Calculated properties

| crystal | space group | system | functional | remark | result | experiment |
|---|---|---|---|---|---|---|
| barium pyrovanadate | #2 | - | HSE06 | - | theoretical minimum direct energy gap 5.17 eV | band gap 3.09 eV (powder, UV-visible absorption edge) |
| ErGeNiSi<sub>2</sub> | #65 | (1 1 1) surface plane, NSP calculation | r2SCAN | - | electron work function 4.03 eV | - |
| In4SnSe4 | Pa-3 | interstitial K | the study of a defect (r2SCAN, against HSE06's band edges) | - | energy of formation of the defect with the Fermi energy at the gap centre, in the growth limit that favours it 0.95 eV; energy to form the interstitial from its elemental reservoir at a mid-gap Fermi level -0.84 eV | - |
| AuPt<sub>7</sub> | #225 | point defect H<sub>i</sub> | r2SCAN | - | binding energy for single-H insertion -0.37 eV; effective volume of one added hydrogen atom 4.2 Å^3; net spin moment change of the simulation cell after inserting one hydrogen atom 0.00 μ_B | - |
| Cu<sub>2</sub>HgIn<sub>2</sub>S<sub>5</sub> | #20 | (0 1 0) surface plane | r2SCAN | - | E<sub>surf</sub> 0.31 J/m² | - |
| BaF<sub>7</sub>GaZn | #14 | - | r2SCAN | - | particle elongation (Gibbs–Wulff construction) 1.14; flatness of the Wulff polyhedron 1.3; dominant facet family's share of the equilibrium crystal shape (ECS) area 25 %; weighted surface energy γ̄ (Wulff shape) 0.52 J/m²; energy of formation for a particle 5 nanometres in size -3.195 eV atom⁻¹; degree of sphericity of the equilibrium crystal habit 0.907 | - |
| titanium(IV) carbonate | #14 | - | HSE06 | - | theoretical minimum direct energy gap 3.59 eV | - |
| As<sub>2</sub>SeTe<sub>2</sub> | #166 | point defect Zn<sub>i</sub> | the study of a defect (r2SCAN+rVV10, against HSE06's band edges) | - | energy of formation of the defect with the Fermi energy at the gap centre, in the growth limit that favours it 1.67 eV; energy to form the interstitial from its elemental reservoir at a mid-gap Fermi level 0.25 eV | - |
| CuGaHf | #194 | (10-13) surface plane | r2SCAN | - | E<sub>surf</sub> 1.83 J/m² | - |
| HfN<sub>4</sub>Zr<sub>2</sub> | #36 | - | r2SCAN | - | cell volume per atom 12.1 Å^3/atom | - |
| Li2TaNbO6 | R3 | interstitial Cl | the study of a defect in HSE06 (with r2SCAN's lattice and size correction) | - | donor level below the CBM (HSE06) 2.51 eV; E<sub>A</sub> − E<sub>VBM</sub> of the defect (HSE06) 2.65 eV; HSE06 energy separation between the deepest defect level and the nearest band edge 2.51 eV | - |
| germanium-I | - | point defect Ir<sub>Ge</sub> | the study of a defect (r2SCAN, against HSE06's band edges) | - | energy of formation of the defect with the Fermi energy at the gap centre, in the growth limit that favours it 1.47 eV | - |
| CaCu<sub>9</sub>Ga<sub>4</sub> | #140 | (0 0 1) surface plane, slab: large | r2SCAN | - | hydrogen adsorption energy calculated with the r²SCAN functional -0.195 eV | - |
| BaYFeO4 | Pnma | - | r2SCAN+U | - | crystal density 5.97 g/cm^3; energy relative to competing phases -19 meV per atom | - |
| Cu<sub>16</sub>S<sub>32</sub>Sn<sub>7</sub>WZn<sub>8</sub> | #8 | - | r2SCANh | - | crystal density 4.70 g/cm^3; energy relative to competing phases 37 meV per atom | - |
| PbMg8Cd23Se32 | P-42m | - | HSEsol | - | net spin moment 0.00 μ_B/atom | - |
| In<sub>2</sub>O<sub>6</sub>Sr<sub>3</sub> | #139 | - | r2SCAN | - | net spin moment 0.00 μ_B/atom | - |
| BiGe<sub>15</sub>O<sub>56</sub>Sc<sub>16</sub> | #166 | - | r2SCAN | the magnetic order is undecided | net spin moment 0.01 μ_B/atom | - |
| Br<sub>24</sub>Cl<sub>12</sub>CrCs<sub>12</sub>Pb<sub>11</sub> | #2 | - | r2SCAN | - | compression modulus 19 GPa | - |
| InNaSn<sub>2</sub> | #19 | - | r2SCAN | - | crystal density 5.19 g/cm^3; energy relative to competing phases 2 meV per atom; cohesive energy 2.71 eV atom⁻¹ | - |
| SrTe<sub>5</sub>Zn<sub>4</sub> | #156 | (10-10) surface plane | r2SCAN+rVV10 | - | E<sub>surf</sub> 0.30 J/m² | - |
| MgCd2ZnSe4 | I-4 | - | the study of doping limits (r2SCAN, against HSE06's band edges) | - | n-type Fermi-level pinning position below the conduction band edge -0.555 eV; p-type doping limit above the VBM 0.02 eV | - |
| ordered Mg<sub>0.5</sub>Cd<sub>0.25</sub>Zn<sub>0.25</sub>Te<sub>0.0625</sub>S<sub>0.9375</sub> | #8 | - | r2SCANh | - | theoretical VBM–CBM gap 2.96 eV | - |
| Bi<sub>2</sub>La<sub>3</sub>Se | #164 | - | r2SCAN+rVV10 | - | net spin moment 0.00 μ_B/atom | - |